Computed values

At the DFT (r2SCAN) level, a (100)-oriented La3Ni2Ge2 surface [Immm, No. 71] (6.4 Å thick) shows an average nearest-neighbor distance ⟨dNN⟩ of 2.626 Å, a film thickness measured between the outermost atomic centers of 4.341 Å and a closest atom–atom distance of 2.275 Å. According to DFT (r2SCAN), a (001)-oriented CrAl12 surface [Im-3, No. 204] (11.2 Å thick) has an average nearest-neighbor distance ⟨dNN⟩ of 2.625 Å, a film thickness measured between the outermost atomic centers of 9.958 Å and a closest atom–atom distance of 2.594 Å. At the DFT (PBEsol) level, TiMoSi [Pnma, No. 62] shows a min. optical phonon freq. at Γ (imag. as negative) of 128.4 cm-1. According to DFT (r2SCAN), a (001)-oriented Nb6Mo5Al surface [Immm, No. 71] (13.6 Å thick) has a γ_surf of 2.81 J m-2. At the hybrid DFT (HSE06) level, neutral Zr on the Zn site (Zr_Zn) (site 1 of 2) in HfZr12Zn3 [P4/mmm, No. 123] (32-atom supercell) shows an electronic density of states near the Fermi level (within about 0.4 eV) of 0.863 states/eV per atom. According to HSE06+D3(BJ), La2GeBr2 [C2/m] has a theoretical bandgap energy of 0.70 eV. At the HSE12s level, NiAl4 [I4/mmm, No. 139] (remark: doubtful) shows an electronic density of states near the Fermi level (within about 0.4 eV) of 0.316 states/eV per atom. According to PET-OMat-S (machine-learned potential), ordered Hf1.5Zr0.5Co [Pmc21, No. 26] has a min. optical phonon freq. at Γ (imag. as negative) of 58.08 cm-1. According to HISS, a (110)-oriented Sr2CaBN3 surface [P4/mmm, No. 123] (7.8 Å thick) has a theoretical lowest direct band-gap energy E_dir of 2.069 eV. According to hybrid DFT (HSE06), rock salt rubidium bromide has a theoretical maximum gap around the Fermi energy of 5.463 eV and a theoretical E_gap (HOMO-LUMO) of 5.463 eV. Experiment gives it a band gap of 7.4 eV (rocksalt). According to DFT (r2SCAN), La at the Nb position (La_Nb) in rock salt columbium carbide (1-in-27 replacement) has a unit-cell parameter a of 4.517 Å, an average distance from the dopant site to its 6 nearest neighbors of 2.422 Å and a ΔV_atom/V_atom of 2.359 %. According to DFT (r2SCAN), Rh at the Si position (Rh_Si) in lutetium disilicate [C2/m, No. 12] (doped with 25% rhodium) has a theoretical maximum gap around the Fermi energy of 1.125 eV and a theoretical E_gap (HOMO-LUMO) of 1.125 eV. When undoped Lu2Si2O7 (C2/m) is measured, the optical gap is 7.15 eV (10 K, exciton peak in synchrotron VUV luminescence excitation).